{"compound": "AgSbI4", "space_group": "P2/m", "method": "HSE06", "calculated minimum direct band gap [eV]": 1.70}
{"compound": "Y3AsS2", "space_group": "Immm", "method": "PBEsol", "total magnetic moment per atom [μB per atom]": 0.0}
{"compound": "Na2SrPb", "space_group": "P6_3/mmc", "method": "r2SCAN with spin-orbit coupling", "E_inv (r2SCAN, negative for inverted bands) [eV]": -1.06}
{"compound": "KRuAs", "space_group": "P4/nmm", "method": "PBEsol", "phonon-limited electrical resistivity at 300 K in the lowest-resistivity direction [μΩ-cm]": 23.22, "ratio of the largest to the smallest principal resistivity": 2.25, "phonon-limited electrical resistivity at 77 K from the Ziman formula [μΩ-cm]": 4.54, "temperature coefficient of the phonon-limited resistivity at 300 K [% per K]": 0.36, "Drude transport lifetime τ_tr at T = 300 K [fs]": 26.4, "unscreened plasma energy ħω_p calculated with the PBEsol functional [eV]": 2.55}
{"compound": "Ti3Ni16Ru4P6", "space_group": "Cm", "method": "r2SCAN", "mass per unit volume [g/cm³]": 8.09, "signed distance to the hull of all other phases (positive above) [meV atom⁻¹]": 4, "E_coh [eV atom⁻¹]": 5.17, "electronic DOS g(E_F) [per eV per atom]": 0.51}
{"compound": "barium squarate", "space_group": "C2/m", "method": "r2SCAN, of the electrons alone, at long wavelengths", "refractive index (RI)": 1.748, "birefringence Δn": 0.395}
{"compound": "PbBi2Te2", "space_group": "R-3m", "method": "r2SCAN+rVV10, for the best-conducting or the mean polarisation", "remark": "above a zero of ε1 at 5.71 eV that is too damped to count", "lowest plasmon resonance energy (max-conductivity or avg. polarization) [eV]": 15.94}
{"compound": "TiP-type zirconium monoarsenide", "method": "PBEsol", "thermal pressure coefficient at 300 K (PBEsol) [MPa/K]": 3.04}
{"compound": "RhAsSe", "space_group": "P2_13", "method": "r2SCAN+rVV10", "remark": "without LO-TO splitting", "highest Γ-point phonon frequency [cm-1]": 279}
{"compound": "Cs2SnGeBr6", "space_group": "Amm2", "method": "r2SCAN+rVV10", "total magnetic moment per atom [μB per atom]": 0.0}
{"compound": "Pd2CuH2", "space_group": "I4/mmm", "method": "PBEsol", "total magnetic moment per atom [μB per atom]": 0.0}
{"compound": "LuCuTe2", "space_group": "P2_1/m", "method": "r2SCAN+rVV10", "total magnetic moment per atom [μB per atom]": 0.0}
{"compound": "LiC2H", "space_group": "P2_1/m", "method": "r2SCAN, of the electrons alone", "birefringence Δn": 0.201, "refractive index (RI)": 1.599}
{"compound": "CaGaCl3", "space_group": "R-3", "method": "vdW-DF3-opt2", "signed distance to the hull of all other phases (positive above) [meV atom⁻¹]": 34}
{"compound": "NaBa4Nb3O12", "space_group": "R3m", "method": "r2SCAN", "highest Γ-point phonon frequency without LO–TO splitting [cm-1]": 812, "wavenumber of the most intense Raman band in the 120–400 cm⁻¹ region [cm-1]": 259, "dS/dΩ of the strongest Raman line within 120–400 cm⁻¹ [10⁻⁹ per cm and steradian]": 115.9, "total Raman efficiency S_tot in the 120–400 cm⁻¹ window without LO lines [10⁻⁹ per cm and steradian]": 680.5, "fraction of the full spectrum's integrated Raman intensity due to the strongest line from 120 to 400 cm⁻¹ [%]": 9}
{"compound": "RhPd2H2", "space_group": "I4/mmm", "method": "r2SCAN", "enthalpy of formation [eV atom⁻¹]": 0.0}
{"compound": "ThCoBi", "space_group": "F-43m", "system": "temperature: 300", "method": "Boltzmann equation in PET-MAD, on a structure that the potential relaxed and DFT didn't", "Tr(κ_L)/3 at 300 K (BTE, ML interatomic potential) [W m-1 K-1]": 7.14, "lattice thermal conductivity (LTC) along the highest-LTC direction, MLFF-based BTE, 300 K [W m-1 K-1]": 7.14, "lowest directional lattice thermal conductivity at 300 K from the Boltzmann transport equation with a machine-learning interatomic potential [W m-1 K-1]": 7.14, "lattice thermal conductivity anisotropy ratio κ_max/κ_min at 300 K (BTE, machine-learned potential)": 1.00, "mean lattice contribution to the thermal conductivity at 300 K with all elements monoisotopic (Boltzmann equation, machine-learnt potential) [W m-1 K-1]": 7.14, "mean frequency-normalised phonon linewidth at 300 K from MLIP-based Boltzmann transport [%]": 1.9}
{"compound": "GaAlS3", "space_group": "Cc", "method": "r2SCAN+rVV10", "conduction-band density of states effective mass [m_0]": 0.72, "minimum directional electron effective mass [m_0]": 0.45, "electron effective mass in the heaviest direction [m_0]": 0.75, "CB to CB+1 separation ΔE at the CBM k-point [eV]": 0.22, "hole density-of-states effective mass [m_0]": 3.42, "minimum eigenvalue of the hole effective-mass tensor [m_0]": 0.71}
{"compound": "Th3Cd2C", "space_group": "P4_132", "method": "r2SCAN", "spin polarization P of the electric current (P < 0 for minority spin) [%]": 0.0, "minimum directional plasma frequency [eV]": 1.36, "ħω_p (largest principal component) [eV]": 1.36, "ρλ product [10⁻¹⁶ Ω m²]": 49.9, "minimum ρλ over the transport axes [10⁻¹⁶ Ω m²]": 49.9, "resistivity–mean free path product along the least favorable axis [10⁻¹⁶ Ω m²]": 49.9}
{"compound": "Sr3As8P6", "space_group": "P2_1/c", "method": "r2SCAN+rVV10", "cell volume per atom [Å³/atom]": 25}
{"compound": "CuI7", "space_group": "P1", "method": "r2SCAN+rVV10", "polar well depth [meV atom⁻¹]": 12.6, "polarization switching barrier [meV atom⁻¹]": 12.6}
{"compound": "PdAlSi", "space_group": "F-43m", "system": "wavelength: 633, thickness: 10", "method": "PBEsol, from the optical spectrum", "ħω_p (Drude) [eV]": 7.30}
{"compound": "Cs2RuONI5", "space_group": "Pnma", "method": "HSE06", "calculated electronic band gap [eV]": 2.2}
{"compound": "Na2CuSbSe3", "space_group": "P213", "method": "r2SCAN+rVV10", "calculated electronic band gap [eV]": 1.5}
{"compound": "KZnScSe3", "space_group": "P2_1/m", "method": "r2SCAN+rVV10", "enthalpy of formation [eV atom⁻¹]": -1.5}
{"compound": "NiPt2Zn", "space_group": "P4/mmm", "method": "r2SCAN", "max. atomic moment [μ_B]": 0.90, "magnetization [T]": 0.26, "magnitude of the spin polarisation P at the Fermi energy [%]": 38, "energy of the lowest non-ferromagnetic order relative to the ferromagnetic state [meV per magnetic atom]": 6}
{"compound": "corundum-type Mg4Ta2O9", "space_group": "P-3c1", "experiment": "highest zone-centre phonon = 823 cm⁻¹ (powder, 84 K, Raman scattering)", "method": "r2SCAN", "remark": "without LO-TO splitting", "highest Γ-point phonon frequency [cm-1]": 818}
{"compound": "hexagonal molybdenum phosphide", "experiment": "volume = 14.35 Å³/atom (diffraction)", "method": "PBEsol, at 300 K with vibrations", "PBEsol volume at 300 K including vibrational effects [Å³/atom]": 14.22}
{"compound": "SnGeSe2", "space_group": "Cm", "method": "r2SCAN with independent particles and HSE06's gap", "theoretical maximum solar cell efficiency for a film 100 nm thick [%]": 5.3}
{"compound": "K4Cu3Sn20", "space_group": "R3", "method": "PBEsol", "enthalpy of formation [eV atom⁻¹]": 0.0}
{"compound": "Zr3Bi", "space_group": "Pm-3n", "method": "r2SCAN+rVV10", "enthalpy of formation [eV atom⁻¹]": -0.3}
{"compound": "CsIn(CO3)2", "space_group": "R-3c", "method": "r2SCAN", "cell volume per atom [Å³/atom]": 15}